Computed values

r²SCAN predicts that CsTlSn<sub>2</sub>Te<sub>6</sub> in P3<sub>1</sub> has a magnetic moment of 0.00 μB/atom. r²SCAN+rVV10 gives La<sub>2</sub>C in P-3m1 a volume of 27.3 Å³/atom. r²SCAN predicts that MgHfOsSn in F-43m has a density of 12.06 g/cm³, an energy above competing phases of 225 meV/atom and a cohesive energy of 5.12 eV/atom. r²SCAN+D3 gives C<sub>2</sub>HN<sub>3</sub>Cl<sub>4</sub> in P2<sub>1</sub>/m a volume of 20.0 Å³/atom. r²SCAN+rVV10 gives TiMo in Pm-3m a computed band gap of 0.00 eV. Experimentally, CuInS2 (chalcopyrite, I-42d) has a band gap of 1.54 eV (298 K). r²SCAN+rVV10 gives CuAu-ordered copper indium disulfide in P-4m2 a computed least direct gap of 0.33 eV. r²SCAN predicts that Cs<sub>3</sub>LiSn<sub>4</sub> in Cmcm has a formation energy of -0.34 eV/atom. Measurements on ZnAl2Se4 (I-4) find a band gap of 3.52 eV (13 K, optical energy gap). r²SCAN gives spinel zinc aluminum selenide a computed band gap of 2.13 eV.